DFT results

Formula  Space group  Case  Functional  Remark  Result  experiment
ZrO2  C2/m  -  LDA  doubtful: it includes the strain energy of another functional's geometry  formation energy -3.71 eV per atom  ZrO2 (phase not stated): formation enthalpy = -260 kcal/mol
ottemannite Sn2S3  -  (010) biaxial strain, ε∥ = +3%, ε⊥ = 0  r²SCAN  doubtful  mean electron effective mass 0.71 electron masses  -
La2Ti2O5Te  P4/mmm, tetragonal  -  PBEsol  -  formation energy -2.65 eV per atom  -
2H-SiC  P63mc  started as wurtzite  GFN1-xTB (tight binding)  -  energy relative to the P3m1 structure 24.12 meV/atom  -
cubic BaZrO3  Pm-3m, cubic  uniaxially strained by +0.75% along [001]  rigid-ion Morse (force field)  -  volume 14.8 Å³ per atom  unstrained BaZrO3 (Pm-3m): volume = 14.73 Å³/atom (diffraction)
Li4AlGa3O8  P1  +1.2% biaxial strain in the (001) plane  r²SCAN  -  lattice constant a 5.039 Å; lattice constant b 5.433 Å; lattice constant c 6.273 Å; density 3.789 g/cm³; mean distance to the nearest neighbour 1.857 Å; shortest distance from Al to its first shell of neighbours 1.772 Å  -
CsTlTiBr6  P3m1, trigonal  -  PET-MAD-S 1.6 (machine-learned potential)  -  bulk modulus 11 GPa  -
HfZrO4  Cmmm, orthorhombic  -  SevenNet-l3i5+D3(BJ) (machine-learned potential)  -  formation energy -3.46 eV per atom  -
Sc3InGaN5  R3m, rhombohedral  -  PBEsol  -  calculated smallest direct gap 1.697 eV  -
Ba2TiSnO6  Fm-3m, cubic  P = 6 GPa  r²SCAN  -  volume 13.0 Å³ per atom  -
YTaO4  I-4m2  -  PBE0@PBE  -  calculated band gap 5.10 eV  YTaO4 (P2/c): optical gap = 5.1 eV (at an unstated temperature, from absorption and luminescence, on a powder)
CoNi3Si8  C2/m  -1% uniaxial strain along [010]  LDA  -  volume 12.5 Å³ per atom  -
MnPdCoCu5  Pmm2, orthorhombic  -  PET-OMat-S (machine-learned potential)  without LO-TO splitting  highest zone-center phonon frequency 254 cm⁻¹  -
spinel CoNi2S4  Fd-3m, cubic  P = 8 GPa  LDA  -  density of states within about 0.4 eV of the Fermi level 0.467 states/eV per atom  -
Cd2AsCl  R-3m, rhombohedral  P = 4 GPa  PBE  -  change in volume -7.598 %  -
Rb3NaCo2F8  P-3m1, trigonal  -  PBE+U  -  largest spin moment on one atom 2.740 μB  -